crystal, symmetry, system, method, remark, result, expt.
Sn2CuSb, R3m, -, DFT-HSE06, -, density of states within about 0.2 eV of the Fermi energy 0.427 states/eV per atom, -
CuIrW, P4/nmm, -, PET-OMat-S (machine-learned potential), -, stiffness matrix element C44 99.44 GPa; ν (Hill average) 0.327; longitudinal sound velocity vl (polycrystalline) 4.471 km s⁻¹; isotropic aggregate VS 2.268 km s⁻¹; Debye characteristic temperature from elastic data 311.8 K, -
beta-HgCu2I4, I-42m, "uniaxial strain ∥ [001]: +3%, transverse dimensions constant", DFT (LDA), -, lowest zone-center optical phonon frequency (negative if imaginary) 39.86 cm^-1, -
rock-salt HgS, Fm-3m, -, DFT-HSE06, without LO-TO splitting, highest optical phonon frequency at Γ 101 cm^-1, "HgS (cinnabar, P3121): highest zone-centre phonon = 347.6 cm⁻¹ (powder, Raman spectroscopy)"
La4N2O3, C2/m, -, DFT-PBEsol, -, isotropic aggregate VS 2.450 km s⁻¹; Debye characteristic temperature from elastic data 307.3 K, -
TiCdN2, R-3m, -, AM05, without LO-TO splitting, highest optical phonon frequency at Γ 610 cm^-1, -
B2 GaCo, -, uniaxial strain ∥ [001]: +1%, DFT-HSE06, -, atomic volume 11.5 Å3/atom, unstrained GaCo (Pm-3m): volume = 11.98 Å³/atom (diffraction)
Zr2N, P-3m1, -, DFT-HSE06, -, density of states within about 0.2 eV of the Fermi energy 0.611 states/eV per atom; mean Fermi velocity ⟨vF⟩ 3.474 10⁵ m/s, -
AlCuTa2, I4/mmm, -, DFT (LDA), -, atomic volume 15.0 Å3/atom, -
SrGeF6, R-3, -, DFT-HSE06, -, computed Eg 8.73 eV, -
ordered Ba0.5Ca0.5AuZn, P-3m1, -, DFT-HSE06, -, lowest zone-center optical phonon frequency (negative if imaginary) 53.46 cm^-1, -
SnGdN, P4/nmm, at 1 GPa, DFT-PBEsol, -, net magnetization 2.20 Bohr magnetons per atom, -